1. KTbGeS4 (P21): DFT-r2SCAN mean atomic volume 25.7 A^3/atom; vs expt.: volume = 25.19 Å³/atom (298 K, diffraction)
2. TlPbTe2Cl2 (P21/m): r2SCAN+rVV10 ρ 6.87 g/cm³, energy relative to the most stable decomposition products 30 meV/atom, atomization energy per atom 3.01 eV atom⁻¹, DOS(EF) 0.13 per eV per atom
3. MgTi2O2(PO4)2 (P21/c), gap: G0W0: the Bethe-Salpeter equation (on r2SCAN's bands) Bethe-Salpeter binding energy Eb of the first singlet exciton 1.775 eV, energy offset ΔE of the lowest optically bright exciton from the lowest singlet state 667 meV, offset above S1 of the lowest singlet exciton that is not optically dark 0.000 meV, total oscillator strength of the lowest bright exciton 0.26 per nm³, f_osc (first bright exciton, optimal polarization) 0.8 per nm³, exciton singlet–triplet splitting 163.4 meV
4. orthorhombic BaPbCl4 (Pmc2_1): DFT-r2SCAN mean atomic volume 28.3 A^3/atom
5. trigonal K2Hf(AsO4)2 (P-3): DFT-r2SCAN net magnetization 0.00 μ_B/atom
6. tetragonal CaSnS2 (I4_1/amd): vdW-DF3-opt2 mean atomic volume 23.7 A^3/atom
7. trigonal Cu3TeI (P-3m1): DFT-HSE06 calculated lowest direct bandgap 1.35 eV
8. rhombohedral La3Ni2Ge2As (R-3m): DFT-r2SCAN (remark: the magnetic order is undecided) net magnetization 0.07 μ_B/atom
9. Cs2BaSnTe4 (I-42m): r2SCAN+rVV10 largest principal effective mass of holes 1.75 mₑ, splitting between the top two valence bands at the VBM 0.00 eV, smallest splitting between the lowest and next conduction bands near the conduction band minimum 1.52 eV, minimum splitting between the top two valence bands near the VBM 0.00 eV, absolute CBM offset between spin channels 0.00 eV, absolute VBM offset between spin channels 0.00 eV
10. orthorhombic diindium triselenide (Imm2): DFT-r2SCAN E_form -0.68 eV atom⁻¹; vs expt.: In2Se3 (phase not stated): formation enthalpy = -82 kcal/mol, or -0.711 eV/atom (298 K)
11. orthorhombic trichromium dicarbide (Cmcm): DFT-PBEsol E_form -0.17 eV atom⁻¹; vs expt.: Cr3C2 (orthorhombic, Pnma): formation enthalpy = -0.184 eV/atom (298 K)
12. tetragonal LiSc3O4 (I4/mmm): DFT-r2SCAN E_form -3.20 eV atom⁻¹
13. Ca2Mg2ZrN4 (R-3m): DFT-PBEsol mean atomic volume 12.9 A^3/atom
14. cubic WSI (F-43m): DFT-r2SCAN mean atomic volume 23.7 A^3/atom
15. cubic CsInBr3 (Fm-3m), gap: HSE06, wavelength: 589, thickness: 500: r2SCAN+rVV10 with independent particles and HSE06's gap, at long wavelengths independent-particle refractive index in the long-wavelength limit 2.29, long-wavelength birefringence in the independent-particle approximation 0.000
16. hexagonal AcAgSn (P6_3/mmc): anisotropic Eliashberg theory in r2SCAN superconducting transition temperature from anisotropic Eliashberg theory with the r2SCAN functional 0.0 K
17. rhombohedral cobalt ditelluride (R-3m): r2SCAN+rVV10 mean atomic volume 23.0 A^3/atom; vs expt.: CoTe2 (Pnnm): volume = 21.60 Å³/atom (diffraction)
18. cubic CuIn2 (Fm-3m): DFT-r2SCAN mean atomic volume 20.8 A^3/atom
19. tetragonal antimony(V) fluoride (I4/m): DFT-HSE06 calculated band gap 6.30 eV
20. orthorhombic ZrFeP (Pnma): DFT-r2SCAN RMS Fermi velocity vF,rms 2.32 10⁵ m/s
21. tetragonal Ru2VGa (P4/mmm): DFT-r2SCAN E_form -0.53 eV atom⁻¹
22. tetragonal KBr2Cl (P4/mmm): r2SCAN+rVV10 with independent particles and HSE06's gap, where absorption reaches 1 per μm (remark: by direct transitions alone, 0.77 eV above the indirect gap) absorption onset (α = 1 μm⁻¹) 3.53 eV
23. GeTe (R-3m): r2SCAN+rVV10 ρ 5.69 g/cm³, energy relative to the most stable decomposition products 42 meV/atom, atomization energy per atom 3.31 eV atom⁻¹; vs expt.: GeTe (R3m): density = 6.14 g/cm³, cohesive energy = 589 kJ/mol (heats of formation)
24. Cs4Th3O8 (R-3m): DFT-r2SCAN ρ 6.54 g/cm³, energy relative to the most stable decomposition products 191 meV/atom, atomization energy per atom 5.69 eV atom⁻¹